Computed values

compound; space group; system; functional; remark; E_vac − EF [eV]; measured
ZnTiSb2; R3m; freestanding sheet, 3 layers; LDA; doubtful; 4.70; -
B1 indium phosphide (110); -; 9.8 Å film; rev-vdW-DF2; -; 4.84; InP (F-43m): work function = 4.65 eV ((110) face)
Pt2Mo-type MoNi2 (110); Immm; 6.3 Å film; GGA-PBEsol; -; 4.96; -
PbGeCTe; P3m1; freestanding sheet, 1 layer; rev-vdW-DF2; doubtful; 4.16; -